We ran SevenNet-0 (machine-learned potential) on monoclinic Hg3SSeTe (Cm, No. 8) (remark: without LO-TO splitting) and found that its highest-frequency Γ mode without LO–TO splitting is 220 1/cm.
When trigonal SnSeTe (P-3m1, No. 164) is calculated with optB88-vdW (remark: without LO-TO splitting), the highest-frequency Γ mode without LO–TO splitting is 151 1/cm.
We ran HSE on triclinic BaAl2SiSe6 (P1, No. 1) (under biaxial strain of +2.4% in the (010) plane) (remark: without LO-TO splitting) and found that its highest-frequency Γ mode without LO–TO splitting is 445 1/cm.
We ran r²SCAN on tetragonal Ga2Al4P3As3 (P-4m2, No. 115) (remark: without LO-TO splitting) and found that its highest-frequency Γ mode without LO–TO splitting is 460 1/cm.
We ran PET-OMAD-S (machine-learned potential) on α-quartz SiO2 (P3_221, No. 154) (remark: without LO-TO splitting) and found that its highest-frequency Γ mode without LO–TO splitting is 1124 1/cm. Experiment gives it a highest zone-centre phonon of 1157 cm⁻¹ (1.5 K, infrared reflectivity fit).
When orthorhombic BaHgZn2Ga (Imm2, No. 44) (2 GPa) is calculated with r²SCAN (remark: without LO-TO splitting), the highest-frequency Γ mode without LO–TO splitting is 174 1/cm.
We ran r²SCAN on BaSrBi10 (C2/m) (+6.75% shear strain between [010] and [100]) (remark: doubtful: it relaxed to a cell whose proportions differ from the given one's by over 8%; without LO-TO splitting) and found that its highest-frequency Γ mode without LO–TO splitting is 130 1/cm.
When tetragonal Ta2W2Ag (I4/mmm, No. 139) is calculated with MACE-MPA-0 (machine-learned potential) (remark: doubtful: it relaxed to a cell whose proportions differ from the given one's by over 8%; without LO-TO splitting), the highest-frequency Γ mode without LO–TO splitting is 157 1/cm.
We ran HISS on AlPd3 (Pm-3m) (remark: without LO-TO splitting) and found that its highest-frequency Γ mode without LO–TO splitting is 231 1/cm.
We ran GFN1-xTB (tight binding) on orthorhombic ordered Sn0.5Ge0.4Si0.1 (Imm2, No. 44) (6 GPa) (remark: without LO-TO splitting) and found that its highest-frequency Γ mode without LO–TO splitting is 375 1/cm.
When orthorhombic W3VCN (Imm2, No. 44) is calculated with r²SCAN (remark: without LO-TO splitting), the highest-frequency Γ mode without LO–TO splitting is 736 1/cm.
When hexagonal SrPdSb (P-6m2, No. 187) (+3% [1-100] uniaxial strain, lateral dimensions fixed) is calculated with HSE (remark: without LO-TO splitting), the highest-frequency Γ mode without LO–TO splitting is 179 1/cm.
We ran HSE on tetragonal ordered NbVGe0.5Si0.5 (P4mm, No. 99) (remark: without LO-TO splitting) and found that its highest-frequency Γ mode without LO–TO splitting is 424 1/cm.
We ran GGA-PBEsol on monoclinic Na2Sn2O5 (C2/m, No. 12) (remark: without LO-TO splitting) and found that its highest-frequency Γ mode without LO–TO splitting is 812 1/cm.
We ran GGA-PBEsol on tetragonal Ti4CuGa (I422, No. 97) (remark: without LO-TO splitting) and found that its highest-frequency Γ mode without LO–TO splitting is 349 1/cm.
When monoclinic As2Se3 (P2_1/c, No. 14) is calculated with HSE06+D3(BJ) (remark: without LO-TO splitting), the highest-frequency Γ mode without LO–TO splitting is 293 1/cm.
We ran GGA-PBEsol on rhombohedral Sr2AuO2Br (R-3m, No. 166) (with the lattice vectors of Ba2AuO2Br) (remark: without LO-TO splitting) and found that its highest-frequency Γ mode without LO–TO splitting is 569 1/cm.
When monoclinic Pb3SnS4 (C2/m, No. 12) (under biaxial strain of +1.5% in the (001) plane) is calculated with SevenNet-l3i5 (machine-learned potential) (remark: without LO-TO splitting), the highest-frequency Γ mode without LO–TO splitting is 230 1/cm.
We ran PBEsol0+SOC on tetragonal ordered Mg0.2Cd0.8O (I-4, No. 82) (-2.25% uniaxial strain parallel to [001]) (remark: without LO-TO splitting) and found that its highest-frequency Γ mode without LO–TO splitting is 526 1/cm.
When CuAu-ordered CuGaSe2 is calculated with GGA-PBEsol (remark: without LO-TO splitting), the highest-frequency Γ mode without LO–TO splitting is 256 1/cm. Experimentally, CuGaSe2 (I-42d) has a highest zone-centre phonon of 257 cm⁻¹ (polarised infrared reflectivity).
When RbTlI2 (R3m) is calculated with GGA-PBEsol (remark: without LO-TO splitting), the highest-frequency Γ mode without LO–TO splitting is 80 1/cm.
We ran r²SCAN on rhombohedral Lu2RuNi3 (R-3m, No. 166) (under biaxial strain of -1.2% in the (10-10) plane) (remark: without LO-TO splitting) and found that its highest-frequency Γ mode without LO–TO splitting is 294 1/cm.
When tetragonal VIr2Zn (P4/mmm, No. 123) (4 GPa) is calculated with HSE (remark: without LO-TO splitting), the highest-frequency Γ mode without LO–TO splitting is 311 1/cm.
When tetragonal Ca2YZn3 (P4/mmm, No. 123) is calculated with GGA-PBEsol (remark: without LO-TO splitting), the highest-frequency Γ mode without LO–TO splitting is 177 1/cm.